Computed values

alpha′-CoFe, pressurized to 4.5 GPa by GGA-PBE → mean atomic volume 11.3 Å3/atom [experiment: CoFe (Pm-3m) at ambient pressure: volume 11.66 Å³/atom (diffraction)]
L12 MgAg3, (001) biaxial strain, ε = +1% by TPSS → mean atomic volume 17.6 Å3/atom [experiment: unstrained MgAg3 (Pm-3m): volume 17.34 Å³/atom (diffraction)]
NiPtAg6Cu8 (Pm), (010) biaxial strain, ε = -2.4% by PET-OMAD-S (machine-learned potential) → mean atomic volume 13.3 Å3/atom
MoSi2-type Hf2Cu by GGA-PBE → mean atomic volume 18.9 Å3/atom [experiment: volume 18.64 Å³/atom (diffraction)]